DFT results

Au (Fm-3m) by r²SCAN -> volume 17.6 Å³/atom; vs expt.: volume 16.88 Å³/atom (293 K, diffraction)
MgPt6Ga (P4/mmm) by r²SCAN -> volume 15.1 Å³/atom
CdC2N2S2 (C2/c) by r²SCAN -> volume 19.0 Å³/atom
Ba₃Cu₄Sb₄ (No. 12), under 8 GPa pressure by MACE-MPA-0 (machine-learned potential) -> volume 23.9 Å³/atom
C₂H₈MgN₂O₄Te₂ (No. 14), under 8 GPa pressure by r2SCAN+rVV10 -> volume 10.5 Å³/atom
CoCr₂Se₄ (No. 12), biaxial ε_∥ = +1.5%, (001) plane by MACE-MPA-0 (machine-learned potential) -> volume 18.8 Å³/atom
RhPdNi₂Ge₂ (No. 99) by GGA-PBEsol -> volume 13.0 Å³/atom
YPS (Pnma) by PET-OMAD-S (machine-learned potential) -> volume 18.9 Å³/atom
Ir₂CoPdSi₂ (No. 156) by HSEsol (remark: doubtful) -> volume 13.0 Å³/atom
Sb₂Te₃ (No. 167) by r²SCAN -> volume 36.2 Å³/atom; vs expt.: Sb2Te3 (R-3m): volume 31.24 Å³/atom (diffraction)
ScZr₄TiSi₄ (No. 83) by LDA -> volume 17.4 Å³/atom
YZnAl (No. 194), biaxial ε_∥ = -1.2%, (0001) plane by GGA-PBEsol -> volume 19.8 Å³/atom
Ba2Ag4InGe3 (P-4m2) by HSE03 -> volume 24.2 Å³/atom
Cs₂PbTe₂ (No. 72), biaxial ε_∥ = -2.4%, (001) plane by GGA-PBEsol -> volume 47.6 Å³/atom
C6Br4O6Ru2 (C2/m), at 8 GPa by rVV10 -> volume 15.3 Å³/atom
SrMnInP (No. 129) by PET-OMat-S (machine-learned potential) -> volume 23.3 Å³/atom
Sr₄CuAg₃Zn₂ (No. 8) by GGA-PBEsol -> volume 25.5 Å³/atom
TiNb₃S₈ (No. 164), biaxial ε_∥ = -1%, (0001) plane by GFN1-xTB (tight binding) (remark: doubtful: the cell isn't fully relaxed) -> volume 15.1 Å³/atom
orthorhombic BaSiO₃, biaxial ε_∥ = +1.2%, (001) plane by GGA-PBEsol -> volume 16.0 Å³/atom
C₁₃H₁₆Ru (No. 19), under 8 GPa pressure by PET-MAD-S 1.6+D3(BJ) (machine-learned potential) -> volume 6.4 Å³/atom; vs expt.: C13H16Ru (P212121) at ambient pressure: volume 8.90 Å³/atom (150 K, diffraction)
VCrGaC (P3m1), P3m1 order with 33% unlike pairs by GGA-PBEsol -> volume 11.2 Å³/atom
Zr₂Pd₂InBi (No. 122) by r²SCAN -> volume 22.1 Å³/atom
NbBi6O12 (R-3) by r²SCAN -> volume 15.2 Å³/atom
Ag5Zn4 (I4/mmm) by PET-OMat-S (machine-learned potential) -> volume 16.6 Å³/atom
ScNi₄Zn (No. 216) by HSE06 -> volume 12.6 Å³/atom
BaMoPO₆ (No. 149) by GGA-PBEsol -> volume 13.5 Å³/atom
AuSn (No. 65) by PET-MAD-S 1.6 (machine-learned potential) (remark: doubtful) -> volume 21.6 Å³/atom; vs expt.: AuSn (P63/mmc): volume 22.35 Å³/atom (diffraction)
SnSTe (No. 166) by SCAN+rVV10 -> volume 27.5 Å³/atom
Ti₈Cr (No. 139) by HSE06 -> volume 16.6 Å³/atom
C₁₂H₁₂N₂Se₂ (No. 2), under 3 GPa pressure by r2SCAN+D3(BJ) -> volume 9.1 Å³/atom
Co₈Cu (No. 139) by HSE06 (remark: doubtful: it relaxed to a cell whose proportions differ from the given one's by over 8%) -> volume 11.9 Å³/atom
GdCoGe₃ (No. 107) by GGA-PBEsol -> volume 17.3 Å³/atom